DFT results

Calculations on Ti₃CN₂ (Immm) ((001) biaxial strain, ε = -2.4%) with LDA (VWN) yield a density of states N(E) averaged over approximately EF ± 0.2 eV of 0.345 states/eV per atom.

Calculations on BaLaFe₂O₅ (Pmma) with r²SCAN yield a net magnetic moment μ of 0.1 Bohr magnetons per atom.

Calculations on MnP₂F₁₂ (I4̄2d) with PBE+U yield an E_form of -2.9 eV per atom.

With GGA-PBE, we obtain for Cs₂IBr (Fm3̄m) ((001) biaxial strain, ε = -0.8%) (remark: without LO-TO splitting) a highest-frequency Γ mode without LO–TO splitting of 63 cm^-1.

With r2SCAN+D3(BJ), we obtain for In₂Ga₂SSe₃ (P3m1) ((0001) biaxial strain, ε = -2%) a harmonic average of the effective mass of holes over crystal directions of 0.466 m₀, a strain-induced change in total energy of 7.239 meV per atom and a mean in-plane stress (negative in compression) of -2.239 GPa.

Calculations on 2H-silicon carbide (P6₃mc) with GW (G0W0@PBE) yield a calculated E_gap of 3.2 eV. Experiment gives it a band gap of 3.2 eV (2H).

With DFT-LDA, we obtain for TaWN2 (P3m1) (+3% biaxial strain in the (0001) plane) a density of states N(E) averaged over approximately EF ± 0.2 eV of 0.649 states/eV per atom and an average band velocity magnitude at EF of 3.163 10⁵ m/s.

With GGA-PBEsol, we obtain for V₅Ge₃ (I4/mcm) a ρ of 7.322 g cm⁻³, a mean nearest-neighbor separation of 2.469 Å, a unit cell dimension a of 9.470 Å, a c-axis lattice parameter of 4.781 Å and a mean first-shell distance at the V site of 2.670 Å. In the lab, it shows a = 9.55, c = 4.83 Å (W5Si3 type).

Calculations on hexagonal close-packed nickel with WC (remark: doubtful) yield an average band velocity magnitude at EF of 1.983 10⁵ m/s.

Calculations on Ag₄InBi (P6̄m2) (pressurized to 8 GPa) with GGA-PBE yield an atomic volume of 20 Å³ per atom.

Calculations on Al₄TeSeS₂ (P3m1) (pressurized to 3 GPa) with r2SCAN+D3(BJ) yield a harmonic average of the effective mass of holes over crystal directions of 0.306 m₀.

Calculations on 2H-gallium arsenide ((0001) biaxial strain, ε = +1.5%) with MACE-MPA-0 (machine-learned potential) yield an atomic volume of 24 Å³ per atom. Experimentally, unstrained GaAs (F-43m) has a volume of 22.59 Å³/atom (diffraction).

With GGA-PBEsol, we obtain for Ba₂VNbO₆ (P4/mmm) (+1.5% uniaxial strain parallel to [001]) an atomic volume of 13 Å³ per atom.

With GGA-PBEsol, we obtain for SrPSe₃ (P2₁/c) ((001) biaxial strain, ε = -1.5%) a calculated smallest direct gap of 2.100 eV.

With r²SCAN, we obtain for Cu5NiSn2 (Pmm2) (+2.4% uniaxial strain along [001]) a unit cell dimension a of 4.258 Å, a b lattice parameter of 5.302 Å, a c-axis lattice parameter of 4.915 Å, a ρ of 9.186 g cm⁻³, a mean nearest-neighbor separation of 2.595 Å and a shortest Cu–X distance (X in the first shell) of 2.559 Å.

With LAK, we obtain for YNbAs2Cl2 (P-6m2) (on the lattice of BiNbAs2Cl2) a density of states N(E) averaged over approximately EF ± 0.2 eV of 0.701 states/eV per atom.